First-principles data

PBE predicts that FePdSi$_2$ (P2$_1$) has a formation energy from the elements of -0.42 eV per atom.

MACE-MPA-0 (machine-learned potential) gives Al3PAsSb (P3m1) a formation energy from the elements of -0.37 eV per atom.

PBEsol predicts that zirconium titanate (P2/c) has a formation energy from the elements of -3.28 eV per atom. Experiment gives ZrTiO4 (orthorhombic alpha-PbO2 type, disordered, Pbcn) a formation enthalpy of -2015 kJ/mol, or -3.481 eV/atom (powder, 298 K, oxide-melt solution calorimetry with tabulated oxide enthalpies).

r2SCAN predicts that HfZrNb$_2$O$_8$ (I$\bar{4}$2m) (remark: doubtful: it includes the strain energy of another functional's geometry) has a formation energy from the elements of -3.20 eV per atom.

PBEsol gives Na$_3$Y$_3$Se$_2$S$_4$ (P$\bar{1}$) a formation energy from the elements of -1.84 eV per atom.

SCAN gives Sb$_3$As$_4$P (R3m) (remark: doubtful: it includes the strain energy of another functional's geometry) a formation energy from the elements of 0.06 eV per atom.

PET-OMat-S (machine-learned potential) gives FeCo$_2$Ni (I$\bar{4}$m2) a formation energy from the elements of -0.02 eV per atom.

WC predicts that a 2D form of Cr$_2$Si$_2$TeS$_5$ (remark: not the ground state; doubtful: it includes the strain energy of another functional's geometry) has a formation energy from the elements of -0.53 eV per atom.

r2SCAN predicts that TaNb3Cr8 (P3m1) has a formation energy from the elements of 0.14 eV per atom.

PBEsol+D3 predicts that cadmium orthosilicate (Pbam) (remark: doubtful: it includes the strain energy of another functional's geometry) has a formation energy from the elements of -1.83 eV per atom.

PBE predicts that Si4Ge3C (P3m1) has a formation energy from the elements of 0.29 eV per atom.

SevenNet-0+D3(BJ) (machine-learned potential) gives pyrochlore yttrium zirconate a formation energy from the elements of -3.51 eV per atom. Experimentally, Y2Zr2O7 (Fm-3m) has a formation enthalpy of -985.18 kcal/mol (298 K).

PET-OMat-S+D3(BJ) (machine-learned potential) gives SrCdGeTe4 (P-42m) a formation energy from the elements of -0.60 eV per atom.

PBEsol gives Y$_3$Si$_2$I (P$\bar{3}$m1) a formation energy from the elements of -0.90 eV per atom.

PBE predicts that LiAg$_2$ (P$\bar{3}$m1) has a formation energy from the elements of -0.13 eV per atom.

PBE gives Sn$_2$GeSi (P$\bar{4}$m2) (remark: doubtful: it includes the strain energy of another functional's geometry) a formation energy from the elements of 0.10 eV per atom.